[GFN1-xTB (tight binding)] Ge5Si [P3m1, trigonal], +0.75% biaxial strain in the (11-20) plane: strain energy per atom = 1.129 meV/atom, average in-plane stress (σ_xx + σ_yy)/2 (tensile > 0) = 0.982 GPa
[HSE06 hybrid DFT] zinc-blende aluminum arsenide [F-43m, cubic], -3.6% uniaxial strain along [110]: calculated lowest direct bandgap = 2.683 eV [lab value: unstrained AlAs (zincblende, F-43m): smallest direct gap 3.14 eV (300 K, transmission)]
[DFT (PBEsol)] TiTa2Al [P4/mmm], on the lattice of TiW2Al: density of states N(E) averaged over approximately E_F ± 0.2 eV = 0.951 states/eV per atom, ⟨v_F⟩ = 3.076 10⁵ m/s, Drude plasma energy ħω_p averaged over directions = 4.676 eV, basal-plane Drude plasma energy ħω_p = 4.423 eV, intraband plasma energy for polarisation parallel to the c axis = 5.144 eV, mean ρ_0 × λ over crystal directions = 8.813 10⁻¹⁶ Ω m²
[PET-OMAD-S (machine-learned potential)] CdGeN2 [R-3m]: average volume per atom = 11 Å^3/atom
[DFT-LDA] GaB2P3 [P3m1]: Hill-averaged shear modulus G_H = 87.39 GPa, isotropic Young's modulus in the Voigt–Reuss–Hill (VRH) scheme = 213.8 GPa, stiffness matrix element C11 = 234.5 GPa, stiffness matrix element C12 = 59.06 GPa, stiffness matrix element C13 = 65.52 GPa, stiffness matrix element C33 = 325.2 GPa
[DFT (PBE)] θ-TaN [P-6m2]: average volume per atom = 11 Å^3/atom [lab value: volume 10.78 Å³/atom (diffraction)]
[vdW-DF-cx] γ-TiAl [P4/mmm], at 4 GPa: (ρλ)_ab = 7.862 10⁻¹⁶ Ω m², (ρλ)_c = 10.08 10⁻¹⁶ Ω m²
[PBE+SOC] rock-salt strontium sulfide [Fm-3m, cubic]: m_e* = 0.41 m0
[DFT (PBEsol)] hafnium disilicide [Cmcm, orthorhombic], on the lattice of TiSi2: average nearest-neighbor distance = 2.480 Å, mean distance d_avg of the 10 nearest atoms from the Hf site = 2.642 Å
[DFT-LDA] Ti4C3N [Pm-3m]: average volume per atom = 10 Å^3/atom
[PET-OMAD-S (machine-learned potential)] Cd2HgS3 [Imm2, orthorhombic]: Hill-averaged shear modulus G_H = 16.03 GPa, isotropic Young's modulus in the Voigt–Reuss–Hill (VRH) scheme = 44.13 GPa, polycrystalline Poisson's ratio ν (Hill average) = 0.377, polycrystalline longitudinal sound velocity = 3.739 km/s, transverse elastic wave velocity in the polycrystal = 1.663 km/s, Θ_D (elastic) = 191.3 K
[r2SCAN meta-GGA] fcc calcium, +1% biaxial strain in the (111) plane: phonon resistivity ρ_ph perpendicular to c at T = 300 K = 5.772 μΩ·cm, average distance an electron travels between collisions at 300 K = 25.43 nm [lab value: unstrained Ca (Fm-3m): resistivity 3.5 μΩ cm (293 K)]
[HSE06@PBE] GaBP2 [P-4m2, tetragonal], +1% biaxial strain in the (001) plane: calculated lowest direct bandgap = 1.414 eV
[DFT-LDA] SrCd3O4 [Pm-3m, cubic]: average volume per atom = 13 Å^3/atom
[DFT (PBE)] MgCdSe2 [P3m1, trigonal]: m_e* = 0.13 m0
[DFT-LDA] galena (lead sulfide) [Fm-3m, cubic]: polycrystalline Poisson's ratio ν (Hill average) = 0.277, polycrystalline longitudinal sound velocity = 3.728 km/s, transverse elastic wave velocity in the polycrystal = 2.071 km/s, Θ_D (elastic) = 234.6 K [lab value: Poisson's ratio 0.28 (rock salt, ultrasonic sound velocity), longitudinal speed of sound 3.649 km/s (295 K, Voigt-Reuss-Hill average of measured elastic constants), transverse speed of sound 1840 m/s, or 1.84 km/s (cubic, 298 K), Debye temperature 227 K (cubic, single crystal)]
[DFT (PBEsol)] Be3HgS4 [P-43m]: calculated E_g = 2.3 eV
[DFT (PBEsol)] 3C-silicon carbide [F-43m, cubic], +2.4% uniaxial strain along [110] (remark: doubtful: differences from other cells or methods may come from unequal k-meshes, smearings or other settings): m_e* = 0.30 m0 [lab value: unstrained SiC (zincblende, F-43m): electron mass 0.31 m_e]
[HSE06 hybrid DFT] sphalerite-type cadmium selenide, at 3 GPa: calculated lowest direct bandgap = 1.360 eV [lab value: CdSe (zincblende, F-43m) at ambient pressure: band gap 1.7 eV (300 K)]
[DFT (PBEsol)] zinc-blende indium phosphide, +2% uniaxial strain along [111]: unit-cell edge length a = 5.896 Å, calculated density = 4.728 g/cm³, average nearest-neighbor distance = 2.548 Å, shortest bond length from P to its first coordination sphere = 2.548 Å, maximum first-shell bond length around phosphorus = 2.567 Å, avg. transverse strain ε_T = -0.447 % [lab value: unstrained InP (F-43m): density 4.79 g/cm³ (300 K); unstrained InP (cubic, F-43m): a = 5.87 Å (single crystal)]
[DFT-LDA] beta-cristobalite silica [I-42d, tetragonal], -1% biaxial strain in the (001) plane: m_e* = 0.55 m0 [lab value: SiO2 (amorphous): electron mass 0.5 m_e (film, tunnelling effective mass, thermally grown thin oxide, Fowler-Nordheim tunnelling)]
[DFT (PBEsol)] Y2InN3 [P-3m1, trigonal] (remark: without LO-TO splitting): top zone-centre optical mode = 561 1/cm
[DFT (PBEsol)] InGaAlN3 [P3m1]: lowest ω_opt(Γ) (< 0 if imaginary) = 92.23 1/cm
[LAK] AgNO3 [R-3c]: average volume per atom = 13 Å^3/atom [lab value: AgNO3 (Pbca): volume 12.97 Å³/atom (diffraction)]